Calculated properties

NbWMo, thin (010)-oriented layer, about 9 Å thick (on the ordered crystal's own axes), with Si for the outermost Mo
functional: DFT-PBE
average nearest-neighbour interatomic distance: 2.683 Å
thickness d from the bottommost to the topmost atom: 6.974 Å
substituent–host NN distance in the slab: 2.610 Å

SnGe₂O₆ in C2, no. 5
functional: rSCAN
CBM effective mass: 0.49 m_0

ZrTiN2 in R-3m, neutral O interstitial, 28-atom cell
functional: DFT-PBEsol
largest atomic shift in the host crystal: 0.282 Å

TiNbRu₄Al₂ in P4/mmm, no. 123, neutral Al vacancy (V_Al) (site 1 of 2), 32-atom cell
functional: DFT-r2SCAN
DOS near EF (about ±0.4 eV): 0.703 states/eV per atom

SnPbTe2 in P4/mmm
functional: DFT-PBE
cell volume per atom: 34.2 Å³ per atom

CsRbNaScF₆ in F-43m, no. 216
functional: SevenNet-l3i5+D3(BJ) (machine-learned potential)
cell volume per atom: 16.9 Å³ per atom

hafnon (HfSiO₄)
functional: DFT-PBEsol
lattice parameter a: 6.561 Å
cell length c: 5.961 Å
crystal density: 7.003 g/cc
average nearest-neighbour interatomic distance: 1.710 Å
mean nearest-neighbour (NN) distance of silicon for a coordination number of 4: 1.632 Å
experiment: a = 6.573, c = 5.964 Å (hafnon), density 7 g/cm³ (hafnon, zircon type)

HgZnSe₂ in P3m1, no. 156
functional: DFT-PBE
formation energy: -0.41 eV per atom

Al₄P₃As in Amm2, no. 38
functional: DFT-PBEsol
crystal density: 2.711 g/cc
average nearest-neighbour interatomic distance: 2.382 Å
lattice parameter a: 3.911 Å
b: 7.818 Å
cell length c: 11.05 Å
mean nearest-neighbour (NN) distance of aluminum for a coordination number of 4: 2.394 Å

HfTiO₄ in I-4m2, no. 119, (100)-oriented surface, 7.8 Å film
functional: DFT-HSE06
E_vac − E_VBM: 7.92 eV

NaAgLi₂S₂ in P-4m2, no. 115
functional: PET-OMAD-S (machine-learned potential)
shear modulus (VRH average): 13.47 GPa
VRH Young's modulus: 36.69 GPa
ΔH_mix relative to NaLiS (F-43m) and AgLiS (F-43m): 5.840 meV/atom
polycrystalline Poisson's ratio ν (Hill average): 0.362
polycrystalline longitudinal sound velocity: 4.418 km/s
aggregate shear-wave velocity VS: 2.055 km/s

B1 RbBr, (110)-oriented surface, 14.5 Å film
functional: DFT-PBEsol
conduction band minimum below the vacuum level: 1.71 eV

Mo₄SSe₇ in P3m1, no. 156, neutral Mo vacancy (V_Mo) (site 2 of 4), 36-atom cell, from the pure elements
functional: rev-vdW-DF2
defect formation energy: 5.21 eV

wurtzite MgTe
functional: DFT-PBEsol
cell volume per atom: 33.4 Å³ per atom
experiment: volume 33.00 Å³/atom (diffraction)

K3Ta2NbO9 in P4/mmm, F substituting for O (site 2 of 4), 1 in 36
functional: SevenNet-0 (machine-learned potential)
ΔE_sub: -0.80 eV

Sb₄SeTe₅, neutral Te vacancy (V_Te) (site 1 of 3) in a sheet, 20-atom cell
functional: DFT-PBEsol
thickness d from the bottommost to the topmost atom: 7.271 Å
mean outward relaxation of the nearest neighbours around the defect: -0.082 Å
largest atomic shift in the host crystal: 0.351 Å